Calculated properties

Within HSE06+D3(BJ), a neutral tellurium-site vacancy (VTe) (next to 2 Hf and 1 Zr) in HfZrSe3Te (Pm, #6) (24-atom cell) (remark: doubtful: the moment doesn't fit the electron count, so bands are partly filled on this k-mesh) is found to have a computed maximum bandgap in the neighbourhood of the Fermi energy of 0.254 eV, a computed gap between the highest occupied and lowest unoccupied levels of 0.000 eV, a total magnetic moment per cell of 1.5 μB and a maximum site-projected spin moment of 0.254 μB.
the ordered Mg1.5Zn4.5Al(001) surface (Immm, #71) (11.7 Å film) was studied in r²SCAN, where its mean nearest-neighbor separation equals 2.586 Å, its slab thickness between the outermost nuclei equals 10.65 Å and its smallest interatomic separation equals 2.391 Å.
Within r²SCAN-L, intermetallic MgTm (Pm-3m, #221) is found to have a volume of 28.0 Å³/atom. Measurements on it find a volume of 25.47 Å³/atom (diffraction).
Within HSE, the ordered Ta0.1Nb0.9(101) surface (P4/mmm, #123) (12.8 Å film) is found to have a computed energy gap of 0.00 eV.
Within GGA-PBEsol, a hafnium substitutional on niobium (HfNb) in tetragonal perovskite KNbO3 (1 in 6) (remark: doubtful) is found to have a ΔE_sub of 0.20 eV.
An aluminum substitutional on gallium (AlGa) in intermetallic Ca3Pt4Ga4 (I-42m, #121) (1 in 12) was studied in r²SCAN, where its density of states within about 0.4 eV of the Fermi energy equals 0.305 states/eV per atom.
Within r²SCAN, a selenium substitutional on oxygen (SeO) (site 3 of 4) in Fe2Bi5O12 (iron bismuth oxide) (P-1, #2) (1 in 24) (remark: not the ground state; doubtful: the cells may differ in a second way, such as a distortion that only some of them made, so their differences needn't come from the stated change) is found to have a density of states within about 0.4 eV of the Fermi energy of 0.106 states/eV per atom, a spin polarization near the Fermi level of -10.49 % and a maximum site-projected spin moment of 3.168 μB.
Within HSE, Sr2SO5 (C2, #5) (remark: doubtful: it includes the strain energy of another functional's geometry) is found to have a formation energy referenced to the Aea2 phases of SrS3 and SrO3 of -291.1 meV/atom.
The (010) surface of LaCuO3 (Ama2) (19.0 Å film) was studied in r²SCAN, where its specific surface energy equals 1.05 J/m².
A bismuth substitutional on mercury (BiHg) (site 3 of 3) in ordered HgSe0.6Te0.4 (Cm, #8) (1 in 15) was studied in r²SCAN+D3(BJ), where its computed gap between the highest occupied and lowest unoccupied levels equals 0.000 eV.
Within SCAN+rVV10, the (101) surface of NbPd (P4/mmm) (6.9 Å film) is found to have a specific surface energy of 2.38 J/m².
InGa3AsSb3 (Pmm2, #25) was studied in HSE, where its computed energy gap equals 0.40 eV.
Within r²SCAN+D3(BJ), a neutral Hf vacancy (site 3 of 4) in Hf4VS9Te (P3m1) (45-atom cell, from the pure elements) (remark: doubtful: the cells may differ in a second way, such as a distortion that only some of them made, so their differences needn't come from the stated change) is found to have an E_form of 7.97 eV.
Zr3SiS8 (P-3m1, #164) was studied in LDA (remark: doubtful: it includes the strain energy of another functional's geometry), where its enthalpy of formation equals -1.36 eV/atom.
intermetallic ZrRuNiIn (F-43m, #216) was studied in GGA-PBEsol (remark: without LO-TO splitting), where its highest optical phonon frequency at Γ equals 196 1/cm.
Within LDA, the intermetallic La2Rh2In(100) surface (P4/mbm, #127) (11.4 Å film) is found to have a density of states within about 0.2 eV of the Fermi energy of 0.619 states/eV per atom.